First-principles data

HSE06 run on LaPt2Sn2 (I4/mmm) finished: computed band gap = 0.00 eV
PBEsol run on Ge₅SSe₂Te₂ (Cm, monoclinic) finished: computed band gap = 0.28 eV
GFN1-xTB (tight binding) run on ZrSi4C5 (I-4) finished: computed band gap = 1.54 eV
OFR2 run on BaLa2Se3 (P-3m1) finished: computed band gap = 0.00 eV
HSE06 run on Ti₃MoN₄ (P6̄m2, hexagonal) finished: computed band gap = 0.00 eV
evGW@r2SCAN run on Ca₄AsSbO (I4mm, tetragonal), (100)-plane biaxial strain: +1.6%, cell clamped out of plane (remark: doubtful: differences from other cells or methods may come from unequal k-meshes, smearings or other settings) finished: computed band gap = 2.67 eV
M08-HX run on InGa₂AlP₄ (R3m, rhombohedral) finished: computed band gap = 3.83 eV
HSE06 run on SrHg₃Ga (I4mm, tetragonal), +1.5% [100] uniaxial strain finished: computed band gap = 0.00 eV
HSEsol+SOC run on Sr₂Cu₂InSi (P4mm, tetragonal), at the lattice parameters of Sr₂Ir₂InSi finished: computed band gap = 0.00 eV
HISS run on GeSe2 (P63mc), -3% biaxial strain in the (0001) plane (remark: doubtful) finished: computed band gap = 0.22 eV [lab value: unstrained GeSe2 (P21/c): band gap 2.74 eV (at an unstated temperature)]
HISS run on La₃CuGe₃ (Imm2, orthorhombic), -3% (001) biaxial strain finished: computed band gap = 0.00 eV
r2SCAN+SOC run on Hf2Nb2CN (Cmmm) finished: computed band gap = 0.00 eV
OFR2 run on Hf₃TaO (Pm3̄m, cubic), +3% [110] uniaxial strain finished: computed band gap = 0.00 eV
PBEsol run on α-CdSO4 (Pmn21), at 8 GPa finished: computed band gap = 3.61 eV
DD-r2SCANH run on CsNaSeF6 (P312), -2% biaxial strain in the (0001) plane finished: computed band gap = 8.63 eV
HISS+SOC run on cubic Laves phase TiCo₂ finished: computed band gap = 0.00 eV
TPSSh run on Rb₃PTe₄ (I4̄3m, cubic) finished: computed band gap = 1.44 eV
PBEsol run on Pd₃AuInSn (P3m1, trigonal) finished: computed band gap = 0.00 eV
HSE06 run on BaMg2N2 (P-3m1) finished: computed band gap = 1.98 eV
HSEsol run on cristobalite-type PNO (I2₁2₁2₁, orthorhombic), (010)-plane biaxial strain: -3%, cell clamped out of plane finished: computed band gap = 6.41 eV
HSEsol run on In₅AlSb₆ (R3, rhombohedral) finished: computed band gap = 0.47 eV
WC run on Sc2O2Se (P-3m1) finished: computed band gap = 0.93 eV
DSH run on CaAgSeI (R3̄m, rhombohedral), at the lattice parameters of CaAgTeI finished: computed band gap = 3.39 eV
r2SCAN run on Ti₃Ir₂NiAl₃ (P6̄2m, hexagonal), +4.5% (0001) biaxial strain finished: computed band gap = 0.00 eV